Calculations on chalcopyrite MgSiAs2 (space group I-42d) with r2SCAN meta-GGA yield a unit-cell edge length a of 5.911 Å, a c of 10.70 Å, a density of 3.593 g/cm³ and a mean distance to the closest neighbouring atom of 2.424 Å. In the lab, it shows a = 5.908, c = 10.6 Å.
Calculations on Pb₆CdS₇ (space group I4/mmm) with r2SCAN meta-GGA yield a unit-cell edge length a of 4.201 Å, a c of 41.28 Å, a density of 7.200 g/cm³, a mean distance to the closest neighbouring atom of 2.782 Å, a d_min(Cd–first shell) of 2.613 Å and a longest center-to-vertex distance in the Cd coordination polyhedron of 2.971 Å.
With r2SCAN+D3(BJ), we obtain for Ta2Te3 (space group C2/m) (-1% uniaxial strain along [010]) a unit-cell edge length a of 14.65 Å, a lattice constant b of 3.481 Å, a c of 12.25 Å, a density of 9.455 g/cm³, a mean distance to the closest neighbouring atom of 2.800 Å and a d_min(Te–first shell) of 2.780 Å. Measurements on Ta2Te3 (C2/m) find b = 3.5, c = 12.237 Å (powder, Guinier X-ray diffraction, on the paper's own axes).
With DFT (PBEsol), we obtain for Pd₄Au₅ (space group I4/mmm) a unit-cell edge length a of 8.500 Å, a c of 3.947 Å, a density of 16.43 g/cm³ and a mean distance to the closest neighbouring atom of 2.799 Å.
With r2SCAN meta-GGA, we obtain for Cu2ZnGeTe4 (space group Aem2) a unit-cell edge length a of 8.520 Å, a lattice constant b of 8.617 Å, a c of 11.96 Å, a density of 5.869 g/cm³ and a mean distance to the closest neighbouring atom of 2.566 Å. In experiments on Cu2ZnGeTe4 (stannite, I-42m), the density is 6.067 g/cm³ (300 K, X-ray).
Calculations on SrMn₂N₃ (space group Cmcm) (-1.5% biaxial strain in the (010) plane) with r2SCAN meta-GGA yield a unit-cell edge length a of 7.346 Å, a lattice constant b of 9.654 Å, a c of 4.609 Å, a density of 4.867 g/cm³, a mean distance to the closest neighbouring atom of 1.974 Å and a d_min(Mn–first shell) of 1.758 Å.
With DFT (PBEsol), we obtain for Mn₆Ge₂P (space group P6̄2m) (no spin) a unit-cell edge length a of 6.640 Å, a c of 2.624 Å, a density of 8.385 g/cm³ and a mean distance to the closest neighbouring atom of 2.337 Å.
With r2SCAN meta-GGA, we obtain for NbNi3 (space group P21/m) a unit-cell edge length a of 4.501 Å, a lattice constant b of 5.078 Å, a c of 8.584 Å, a density of 9.271 g/cm³, a mean distance to the closest neighbouring atom of 2.525 Å and a conventional-cell β of 100.8 °.
With r2SCAN meta-GGA, we obtain for Mg₄TiSnO₈ (space group P1̄) (-0.5% biaxial strain in the (001) plane) a unit-cell edge length a of 5.667 Å, a lattice constant b of 5.974 Å, a c of 6.020 Å, a density of 3.862 g/cm³, a mean distance to the closest neighbouring atom of 1.952 Å and a d_min(O–first shell) of 1.939 Å.
Calculations on UHg₂ (space group P6/mmm) (+1.2% biaxial strain in the (0001) plane) with DFT (PBEsol) yield a unit-cell edge length a of 5.122 Å, a c of 2.932 Å, a density of 15.93 g/cm³, a mean distance to the closest neighbouring atom of 2.932 Å, a d_min(U–first shell) of 2.932 Å and a longest center-to-vertex distance in the U coordination polyhedron of 3.301 Å. When unstrained UHg2 (C32, P6/mmm) is measured, a = 4.99, c = 3.23 Å. When unstrained UHg2 (hexagonal, P6/mmm) is measured, the density is 15.29 g/cm³.
With r2SCAN meta-GGA, we obtain for Al4B3N6P (space group R3m) a unit-cell edge length a of 2.983 Å, a c of 51.34 Å, a density of 3.215 g/cm³ and a mean distance to the closest neighbouring atom of 1.716 Å.
Calculations on Ge₂Si₃C₂ (space group R3m) with r2SCAN meta-GGA yield a unit-cell edge length a of 3.445 Å, a c of 61.23 Å, a density of 4.013 g/cm³, a mean distance to the closest neighbouring atom of 2.047 Å, a d_min(Ge–first shell) of 1.980 Å and a longest center-to-vertex distance in the Ge coordination polyhedron of 2.373 Å.
With HSE06 hybrid DFT, we obtain for In₂AlP₂As (space group P3m1) a unit-cell edge length a of 4.112 Å, a c of 20.23 Å, a density of 4.413 g/cm³, a mean distance to the closest neighbouring atom of 2.485 Å, a d_min(P–first shell) of 2.358 Å and a longest center-to-vertex distance in the P coordination polyhedron of 2.564 Å.
With r2SCAN meta-GGA, we obtain for MnRu₃Co (space group I4mm) (remark: not the ground state) a unit-cell edge length a of 2.694 Å.
Calculations on Ag₂GeS₃ (space group Cmc2₁) (-3.6% uniaxial strain along [010]) with HSE06 hybrid DFT yield a unit-cell edge length a of 12.15 Å, a lattice constant b of 6.803 Å, a c of 6.499 Å, a density of 4.753 g/cm³, a mean distance to the closest neighbouring atom of 2.305 Å and a d_min(Ag–first shell) of 2.525 Å. When Ag2GeS3 (Cmc21) is measured, a = 11.788, b = 7.075, c = 6.343 Å (300 K, synchrotron powder XRD, on the paper's own axes). When unstrained Ag2GeS3 (orthorhombic, Cmc21) is measured, the density is 4.82 g/cm³ (experimental).
Calculations on CdSiCl₆ (space group R3̄) with HSE06 hybrid DFT yield a unit-cell edge length a of 6.146 Å, a c of 16.62 Å, a density of 3.236 g/cm³ and a mean distance to the closest neighbouring atom of 2.272 Å.
With DFT (PBEsol), we obtain for Sc₄TeSe₅ (space group C2) a unit-cell edge length a of 11.70 Å, a lattice constant b of 6.753 Å, a c of 7.410 Å, a density of 4.760 g/cm³, a mean distance to the closest neighbouring atom of 2.665 Å and a conventional-cell β of 123.2 °.
Calculations on MnCoFe₂ (space group P4/mmm) (-0.75% uniaxial strain along [001]) with DFT (PBEsol) yield a unit-cell edge length a of 2.777 Å, a c of 5.600 Å, a density of 8.676 g/cm³, a mean distance to the closest neighbouring atom of 2.409 Å, a d_min(Co–first shell) of 2.415 Å and a longest center-to-vertex distance in the Co coordination polyhedron of 2.415 Å.
With DFT (PBEsol), we obtain for Be₅Fe (space group F4̄3m) (spins ferromagnetic) a unit-cell edge length a of 5.790 Å, a density of 3.452 g/cm³ and a mean distance to the closest neighbouring atom of 2.155 Å. When Be5Fe (UNi5 type, F-43m) is measured, a = 5.884 Å. When Be5Fe (phase not stated) is measured, the density is 3.289 g/cm³ (X-ray density).
With r2SCAN+D3(BJ), we obtain for Sb₂Ga₂SSe₅ (space group P3̄m1) (-0.5% uniaxial strain along [11-20]) a unit-cell edge length a of 3.812 Å, a c of 18.85 Å, a density of 5.690 g/cm³, a mean distance to the closest neighbouring atom of 2.664 Å, a d_min(Sb–first shell) of 2.738 Å and a longest center-to-vertex distance in the Sb coordination polyhedron of 2.865 Å.
With r2SCAN meta-GGA, we obtain for Co₅Pd₃ (space group R3m) (no spin) a unit-cell edge length a of 2.581 Å, a c of 49.88 Å, a density of 10.63 g/cm³ and a mean distance to the closest neighbouring atom of 2.481 Å.
With HSE06+D3, we obtain for AgGaP₂Se₆ (space group P3̄1c) a unit-cell edge length a of 6.369 Å, a c of 13.65 Å, a density of 4.940 g/cm³ and a mean distance to the closest neighbouring atom of 2.300 Å. In experiments on it, a = 6.375, c = 13.32 Å (diffraction). In experiments on AgGaP2Se6 (β, trigonal), the density is 5.05 g/cm³ (calculated from lattice parameters, X-ray density).
Calculations on Au7Cu2In2 (space group Immm) (-1.5% biaxial strain in the (001) plane) with r2SCAN meta-GGA yield a unit-cell edge length a of 3.704 Å, a lattice constant b of 7.999 Å, a c of 13.15 Å, a density of 14.80 g/cm³, a mean distance to the closest neighbouring atom of 2.719 Å and a d_min(In–first shell) of 2.812 Å.
With r2SCAN+rVV10, we obtain for ZnMoO₄ (zinc molybdate) (space group C2/c) a unit-cell edge length a of 6.373 Å, a lattice constant b of 12.31 Å, a c of 4.742 Å, a density of 5.340 g/cm³, a mean distance to the closest neighbouring atom of 1.830 Å and a conventional-cell β of 131.1 °. As measured, ZnMoO4 (P-1) has a density of 4.34 g/cm³.
Calculations on Hf₃NbRh₁₂ (space group Im3̄m) (at 2 GPa) with r2SCAN meta-GGA yield a unit-cell edge length a of 7.782 Å, a density of 13.13 g/cm³, a mean distance to the closest neighbouring atom of 2.737 Å, a d_min(Rh–first shell) of 2.733 Å, a longest center-to-vertex distance in the Rh coordination polyhedron of 2.770 Å and a dilatation ΔV/V of -0.786 %.
Calculations on Au₅Ag₄Sb (space group P3m1) (at 8 GPa) with r2SCAN meta-GGA yield a unit-cell edge length a of 4.451 Å, a c of 11.16 Å, a density of 13.34 g/cm³, a mean distance to the closest neighbouring atom of 2.685 Å, a d_min(Sb–first shell) of 2.725 Å and a longest center-to-vertex distance in the Sb coordination polyhedron of 3.212 Å.
With HSE06+D3, we obtain for C₆H₆O₄ (space group P2₁) a unit-cell edge length a of 5.656 Å, a lattice constant b of 7.062 Å, a c of 7.706 Å, a density of 1.554 g/cm³, a mean distance to the closest neighbouring atom of 1.163 Å and a conventional-cell β of 99.23 °. Experiment gives it a = 5.753, b = 7.029, c = 7.815 Å (single crystal, 173 K, single-crystal X-ray diffraction, on the paper's own axes).
Calculations on RuAl2 (space group Fddd) with r2SCAN meta-GGA yield a unit-cell edge length a of 4.707 Å, a lattice constant b of 7.979 Å, a c of 8.783 Å, a density of 6.244 g/cm³, a mean distance to the closest neighbouring atom of 2.570 Å and a d_min(Ru–first shell) of 2.570 Å. When RuAl2 (Fddd) is measured, a = 8.011, b = 4.716, c = 8.788 Å (orthorhombic TiSi2 type, ceramic, powder XRD, on the paper's own axes) and the density is 6.206 g/cm³ (X-ray).
Calculations on TaRuCu3Pt (space group R3m) with r2SCAN meta-GGA yield a unit-cell edge length a of 4.786 Å, a c of 12.21 Å, a density of 13.74 g/cm³ and a mean distance to the closest neighbouring atom of 2.533 Å.
With HSE06+D3, we obtain for C₂H₆O₆ (space group P2₁/c) (at 1.5 GPa) (remark: doubtful: two programs disagree under rVV10) a unit-cell edge length a of 5.802 Å, a lattice constant b of 3.353 Å and a dilatation ΔV/V of -5.659 %. Experimentally, C2H6O6 (P21/c) has a = 6.121, c = 11.89 Å (298 K, powder X-ray diffraction, on the paper's own axes).
With r2SCAN meta-GGA, we obtain for Hf2MoPt (space group P4/mmm) a unit-cell edge length a of 3.338 Å, a c of 6.473 Å, a density of 14.92 g/cm³ and a mean distance to the closest neighbouring atom of 2.852 Å.
With r2SCAN+D3(BJ), we obtain for WCl3Br (space group C2/m) a unit-cell edge length a of 12.13 Å, a lattice constant b of 6.606 Å, a c of 8.008 Å, a density of 5.039 g/cm³, a mean distance to the closest neighbouring atom of 2.380 Å and a conventional-cell β of 130.5 °.